Calculated properties

compound	space group	case	theory	calculated VBM–CBM gap [eV]	experiment
HfSe2	-	two-dimensional (2D) nanosheet, in the unit cell of HfS2	HSEsol	0.8	-
HfSnS4	P3m1	+1% biaxial strain in the (0001) plane	PBE0	2.6	-
Ga2PAs	P3m1, No. 156	+1.5% shear deformation between [11-20] and [1-100]	GW (G0W0 from PBEsol)	1.5	unstrained GaP0.5As0.5 (alloy, F-43m): band gap 2.05 eV
BN	P-6m2, No. 187	-	GW (G0W0 from PBEsol)	6.0	optical gap 6.04 eV (deep-UV cryogenic micro-photoluminescence of the exciton)
SnSi3C2Ge2	Cmm2, No. 35	pressure: 5 GPa	DFT (PBEsol)	0.0	-
Cd2Zn2LaNaP4	Pm, No. 6	-	DFT (PBEsol)	0.7	-
ZnGeCl6	-	two-dimensional (2D) nanosheet	PBE+SOC	2.7	-
WSn2SiO8	R3m, No. 160	pressure: 2 GPa	HSEsol	3.1	-
TiO2	P4_2/nmc, No. 137	in the unit cell of ZrO2	HSE06 hybrid DFT	3.0	unstrained TiO2 (anatase, I41/amd): band gap 3.2 eV (bulk)
GaAlO3	R3m	-	GW (G0W0 from PBE)	5.0	GaAlO3 (alloy, R-3c): band gap 6.45 eV (film, XPS energy-loss onset)
GeBi2SeTe3	-	two-dimensional (2D) nanosheet	PBE0@PBE	1.0	-
Cu4Ag2GaSn	Amm2	+1% biaxial strain in the (010) plane	WC	0.0	-
MgCd5S6	P3m1	-	HSE06@PBE	2.3	-
FeB-type LaSi	Pnma, No. 62	pressure: 2 GPa	PBE+D4	0.0	LaSi (Pnma) at ambient pressure: band gap 0 eV (a metal, no gap)
beta-Ge3N4	P6_3/m, No. 176	(0001)-plane biaxial strain: +1.5%	DFT (PBEsol)	1.7	-
MoWTe4	P-6m2, No. 187	pressure: 3 GPa	HSE06@PBE	0.9	-
Al2PSb	R3m, No. 160	(10-10)-plane biaxial strain: -1.5%	GW (G0W0 from PBE)	1.0	-
Sn3Zr3N8	Imm2	-	DFT (PBEsol)	1.0	-
InAgCs2Cl6 double perovskite	Fm-3m, No. 225	pressure: 0.5 GPa	PBE0@PBE	3.1	-
Ti2CaSrO6	I-42m, No. 121	(001)-plane biaxial strain: -1.2%	HSE06 hybrid DFT	3.7	-
CsCl-type MnHg	Pm-3m	+3% biaxial strain in the (111) plane	DFT-LDA	0.0	unstrained MnHg (Pm-3m): band gap 0 eV (metallic, no gap)
HgMg7S6Se2	Cm	-	DFT (PBE)	1.9	-
SnCl4	P2/c, No. 13	-	GLLB-SC	4.5	-
MoBr3	P63/mcm	-	PBE+D3(BJ)	0.0	-